Task: estimate the hybrid DFT (HSE06) result for CuGaSi2As4 in I-4.
Answer: theoretical least direct gap 1.29 eV, density 4.80 g/cm³ and energy above competing phases -16 meV/atom

Q: What does hybrid DFT (HSE06) give for BaZn2(AsO4)2 in R-3?
A: The theoretical least direct gap is 4.79 eV.

Q: What does r2SCAN+U give for Cu3Ga2VO6 in Cmcm?
A: The theoretical least direct gap is 1.22 eV.

Q: What does hybrid DFT (HSE06) give for Hf3Ti7O20 in P2/c?
A: The theoretical least direct gap is 4.44 eV, the theoretical band gap with spin-orbit coupling is 4.42 eV, the density is 6.23 g/cm³ and the energy above competing phases is 28 meV/atom.

Task: estimate the hybrid DFT (HSE06) result for MgCrRhS4 in Imma.
Answer: theoretical least direct gap 2.20 eV and theoretical band gap with spin-orbit coupling 2.08 eV

Q: What does hybrid DFT (HSE06) give for Ca3Cu2Zn2P4 in P-3m1?
A: The theoretical least direct gap is 1.13 eV.

Q: What does hybrid DFT (HSE06) give for Zn2Ru5Te12 in Pmn2_1?
A: The theoretical least direct gap is 1.29 eV.

Q: What does hybrid DFT (HSE06) give for Cd4SeS3 in I-42m?
A: The theoretical least direct gap is 1.96 eV.

Task: estimate the hybrid DFT (HSE06) result for MnCrSe2 in C2/m.
Answer: theoretical least direct gap 1.80 eV and theoretical band gap with spin-orbit coupling 1.51 eV

Q: What does hybrid DFT (HSE06) give for Tl2AlGe3SiBO12 in I-4?
A: The theoretical least direct gap is 5.60 eV.

Q: What does hybrid DFT (HSE06) give for CaHf2O5 in P2_12_12_1 (spin-restricted)?
A: The theoretical least direct gap is 5.56 eV and the density is 8.77 g/cm³.

When Gd2O3 (C2/m) is measured, the optical gap is 5.1 eV (roughly, at an unstated temperature, by electron energy-loss spectroscopy, on a thinned polycrystal). When Gd2O3 (bixbyite, Ia-3) is measured, the band gap is 5.3 eV.
Q: What does hybrid DFT (HSE06) give for Gd2O3 (gadolinium oxide) in P-1?
A: The theoretical least direct gap is 5.47 eV and the theoretical band gap with spin-orbit coupling is 5.35 eV.